Simulation summary

1. K2Zn(CN)4 in Fd-3m: DFT-r2SCAN calculated least direct gap 6.63 eV
2. cubic ZnTe: HSEsol calculated least direct gap 2.22 eV; vs lab value: band gap = 2.26 eV (298 K)
3. Tl3CuNb2Se12 in P21/c: optB86b-vdW calculated least direct gap 0.94 eV
4. cubic BaTiO3 in Pm-3m: B3LYP calculated least direct gap 3.57 eV; vs lab value: band gap = 3.41 eV (thermal gap from high-temperature equilibrium conductivity (above 600 C), conductivity minimum vs PO2)
5. tetragonal NdVO4, on the r2SCAN structure: r2SCAN0 (remark: 4f levels left out) calculated least direct gap 5.57 eV; vs lab value: optical gap = 3.72 eV (zircon, single crystal, 298 K, UV-vis absorption)
6. pyrochlore Sn2Ta2O7, on the r2SCAN structure: CAM-B3LYP calculated least direct gap 5.30 eV
7. AlH3 in R-3c: vdW-DF-cx calculated least direct gap 2.66 eV; vs lab value: optical gap = 3.72 eV (powder, UV-vis diffuse reflectance absorption edge)
8. monoclinic SmNbO4: DFT (LDA) (remark: 4f levels left out) calculated least direct gap 3.70 eV; vs lab value: band gap = 4.95 eV (monoclinic fergusonite, powder, UV-vis diffuse reflectance)